## InGaAlP3 (space group Imm2)
PET-OMAD-S (machine-learned potential) results
E_form: -0.38 eV per atom

## trigonal SnSiGe2 (space group #156)
DFT-PBEsol results
lattice constant a: 4.107 angstrom
c-axis length: 13.61 angstrom
calculated density: 4.878 g/cm3
mean nearest-neighbour distance: 2.485 angstrom

## Li2SeO (space group P-6m2)
SevenNet-0 (machine-learned potential) results
remark: doubtful: it relaxed to a cell whose proportions differ from the given one's by over 8%
elastic tensor component C44: 6.87 GPa

## cubic double perovskite Sr2GaSbO6, +1% biaxial strain in the (110) plane
rSCAN results
computed energy band gap: 1.56 eV
measured: unstrained Sr2GaSbO6 (I4/m): band gap = 3.52 eV (powder, 295 K, diffuse reflectance)

## W2Se3S, nanosheet, +0.5% biaxial strain in its plane
DFT-HSE06 results
computed minimum direct band gap: 2.200 eV

## rhombohedral Ge3Si3N8 (space group #146)
DFT-PBE results
B0: 218 GPa

## BaPbZr2O6 (space group Pmm2)
DFT-PBEsol results
θD^el: 433.3 K

## h-boron nitride (space group #194), -1% uniaxial strain along [11-20]
rev-vdW-DF2 results
computed energy band gap: 3.52 eV
measured: unstrained BN (P63/mmc): optical gap = 5.96 eV (deep-UV photoluminescence)

## orthorhombic Ag5CoSn2 (space group #25)
DFT (LDA) results
N(E) within ~0.2 eV of EF: 0.547 states/eV per atom

## tetragonal BaCaNb2O6 (space group #123)
DFT-r2SCAN results
remark: doubtful
N(E) within ~0.2 eV of EF: 0.248 states/eV per atom

## orthorhombic TiHf2O6 (space group #21), +1.2% shear strain between [100] and [010]
DFT-PBEsol results
computed minimum direct band gap: 4.432 eV

## monoclinic CTe3S (space group #8)
rev-vdW-DF2 results
volume per atom: 24.1 Å3/atom

## V5B2Si T2 phase
DFT-r2SCAN results
volume per atom: 11.1 Å3/atom
measured: volume = 11.38 Å³/atom (diffraction)

## trigonal AlYO3 (space group #156)
PBE0 results
computed minimum direct band gap: 5.460 eV

## NiAs-type nickel bismuthide, -1% uniaxial strain along [0001]
DFT (LDA) results
volume per atom: 18.4 Å3/atom

## orthorhombic Pb2SnHgTe4 (space group #44)
DFT-r2SCAN results
remark: doubtful: it includes the strain energy of another functional's geometry
energy relative to the P4mm ordering: -0.571 meV atom⁻¹

## trigonal Li2FeP2S6 (space group #149)
DFT-PBE results
net spin moment: 0.36 μB/atom

## rhombohedral ScGa2AlO6 (space group #146)
DFT-PBE results
Voigt–Reuss–Hill shear modulus: 87.51 GPa
Young's modulus (Voigt–Reuss–Hill average): 227.8 GPa
elastic tensor component C11: 346.4 GPa
elastic tensor component C12: 158.9 GPa
elastic tensor component C13: 107.1 GPa

## orthorhombic Hf3SnO8 (space group #25), +2% uniaxial strain along [100]
DFT (LDA) results
computed minimum direct band gap: 2.461 eV

## trigonal TiPtS4 (space group #164)
DFT-PBEsol results
N(E) within ~0.2 eV of EF: 0.195 states/eV per atom

## orthorhombic RbAuSe (space group #63)
PET-OMAD-S (machine-learned potential) results
volume per atom: 31.9 Å3/atom
measured: volume = 31.76 Å³/atom (diffraction)

## spinel trigermanium tetranitride, +0.75% biaxial strain in the (001) plane
PBE+D3(BJ) results
E_strained − E_unstrained: 1.327 meV atom⁻¹
average in-plane normal stress (+ tensile, − compressive): 2.840 GPa

## tetragonal Pb2HfTiO6 (space group #123), at 20 GPa
PBE0 results
computed energy band gap: 3.45 eV

## tetragonal InAuO (space group #123)
WC results
volume per atom: 17.3 Å3/atom